vdW-DF2 run on orthorhombic Li2 O3 Si1 (Cmc2_1) finished: cell volume per atom = 10 Å³/atom; vs expt.: volume = 9.83 Å³/atom (298 K, diffraction)
r2SCAN+rVV10 with independent particles and HSE06's gap, where absorption reaches 1 per μm run on cubic S4 Ta1 Tl3 (I-43m), geometry from r2SCAN plus rVV10 nonlocal correlation finished: calculated optical band gap = 3.43 eV; vs expt.: optical gap = 2.6 eV (optical transmittance edge)
r2SCAN0 run on orthorhombic Ni3 O8 V2 (Cmce) finished: spin magnetic moment μS on the nickel atom = 1.74 μB; vs expt.: ordered moment = 2.4 μB (single crystal, for Ni, 0.1 K, single-crystal neutron diffraction)
PBE0 run on gamma-Ag2WO4 (Fd-3m) finished: cell volume per atom = 15 Å³/atom